DFT results

Q: What does GFN1-xTB (tight binding) give for ordered Ga0.75Al0.25N [Cm, No. 8]?
A: The mean atomic volume is 12.8 A^3/atom.

Q: What does DFT (PBE) give for Ni3Pt2Fe2 [I4/mmm, No. 139]?
A: The total magnetic moment per atom is 1.15 μB per atom.

Task: estimate the DFT (PBE) result for ZnSe.
Answer: formation energy per atom -0.71 eV atom⁻¹
In experiments on it, the formation enthalpy is -38 kcal/mol (298 K).

Task: estimate the r2SCAN meta-GGA result for ordered PbHf0.5Ti0.5O3 [I4mm, No. 107] (at 7.5 GPa).
Answer: theoretical direct gap E_g,dir 2.991 eV

Task: estimate the r2SCAN+rVV10 result for GaCu3Ni3Li [Amm2, No. 38].
Answer: N(E) within ~0.2 eV of E_F 0.513 states/eV per atom

Task: estimate the DFT (PBEsol) result for PbGe3 [P-6m2, No. 187] (on the lattice of SnGe3).
Answer: average nearest-neighbor distance ⟨d_NN⟩ 2.473 Å and mean bond length between the Pb site and its 4 nearest neighbours 2.688 Å

Task: estimate the r2SCANh result for GaRu2P [P21, No. 4] (-1% uniaxial strain along [001]) (remark: doubtful: the step to a band edge, which was taken from another method's bands, may not hold here).
Answer: theoretical bandgap energy 0.48 eV

Task: estimate the DFT (PBEsol) result for AgZr2 [I4/mmm, No. 139].
Answer: N(E) within ~0.2 eV of E_F 0.656 states/eV per atom, average Fermi velocity 4.104 10⁵ m/s, ħω_p (directional average) 4.190 eV, ω_p (basal plane) 4.006 eV, intraband plasma energy for polarisation parallel to the c axis 4.536 eV and orientation-averaged ρλ product 13.79 10⁻¹⁶ Ω m²

Q: What does DFT (PBEsol) give for ScGeSbSe4 [Cmme] (remark: doubtful: it includes the strain energy of another functional's geometry)?
A: The formation energy per atom is -0.65 eV atom⁻¹.

Q: What does MACE-MPA-0 (machine-learned potential) give for KBiTi2Se6 [P4/mmm] (remark: without LO-TO splitting)?
A: The highest Γ-point phonon frequency is 231 1/cm.

Q: What does AM05 give for V3MnLi2O8 [P63mc, No. 186] (remark: doubtful: it includes the strain energy of another functional's geometry)?
A: The formation energy per atom is -2.15 eV atom⁻¹.

Task: estimate the DFT (PBEsol) result for L12 MnPt3 [Pm-3m].
Answer: lattice parameter a 3.872 Å, mass density 18.31 g/cm^3 and average nearest-neighbor distance ⟨d_NN⟩ 2.738 Å
Experiment gives it a = 3.89 Å.